Computed values

Yb-doped rocksalt GaN with 4.17% of the cation sites substituted, no applied stress, one SQS realization with cell contents Ga₄₆Yb₂N₄₈
functional: r²SCAN
remark: not checked against measurements
a: 4.249 Å

LiPdGa₂ intermetallic in Fm-3m
functional: RPBE
lattice constant a: 6.256 Å
expt.: a = 6.055 Å (diffraction)

ZrCuGe (zirconium copper germanide) in Pnma, cell setting with b < a < c
functional: r²SCAN
lattice constant a: 6.563 Å
b: 3.993 Å
lattice parameter c: 7.379 Å

ScCu2 in I4/mmm
functional: PBEsol
lattice constant a: 3.251 Å
lattice parameter c: 8.2456 Å

Ti-site-substituted SrTiO₃ in the perovskite structure (6 Hf per 8 f.u.), one special quasirandom structure, stress-free, space group P21, pseudo-cubic axes ordered a ≤ b ≤ c
functional: LDA
remark: not checked against measurements
lattice constant a: 3.991 Å
b: 3.995 Å
lattice parameter c: 3.998 Å
V/f.u.: 63.76 Å3
average cation–anion–cation bond angle between linked octahedra: 158.6 degrees
maximum lattice angle deviation from 90°: 0.1 degrees

polar orthorhombic (Pca21) Hf0.5Zr0.5O2 with Ga on 18.8% of the cation sites and compensating vacancies on 4.69% of the O sites, stress-free, one quasi-random Hf13Zr13Ga6O61 cell
functional: r2SCAN+rVV10
remark: not checked against measurements
a: 5.215 Å
lattice parameter b: 5.009 Å
lattice constant c: 5.057 Å

Ca-Zr co-doped h-BN-like AlN (4.17% Ca, 4.17% Zr of cation sites), constrained to be planar, no applied stress, one SQS realization with cell contents Al₄₄Ca₂Zr₂N₄₈
functional: PBEsol
remark: not checked against measurements
a: 3.350 Å
lattice constant c: 4.207 Å

Ga/F co-substituted polar orthorhombic Hf₀.₅Zr₀.₅O₂, Ga at 6.25% of the cation sublattice and F at 3.12% of the anion sublattice, no applied stress, one SQS realization with cell contents Hf₁₅Zr₁₅Ga₂O₆₂F₂
functional: PBEsol
remark: not checked against measurements
a: 5.254 Å
lattice parameter b: 5.024 Å
lattice constant c: 5.050 Å

Al-doped rocksalt Ga₀.₇₅Sc₀.₂₅N with 8.33% of the cation sites substituted, no applied stress, one SQS realization with cell contents Ga₃₂Sc₁₂Al₄N₄₈
functional: r²SCAN
a: 4.285 Å

zinc-blende BP in F-43m
functional: HSE06 (as a correction to r2SCAN forces)
lattice constant a: 4.516 Å
expt.: a = 4.54 Å (cubic)

Lu-substituted AlN in the layered hexagonal phase, kept flat, with Lu at 8.33% cation-site occupancy, +3% biaxial strain relative to the wurtzite phase's (0001) plane, one Al₄₄Lu₄N₄₈ SQS cell
functional: PBEsol
remark: not checked against measurements
a: 3.260 Å
lattice constant c: 4.325 Å

wurtzite Zn₀.₆₇Mg₀.₃₃O doped with Hf (4.17% of cation sites), charge-compensated by cation vacancies (4.17% of cation sites), no applied stress, one SQS realization with cell contents Zn₂₈Mg₁₆Hf₂O₄₈
functional: LDA
remark: not checked against measurements
a: 3.256 Å
lattice constant c: 4.953 Å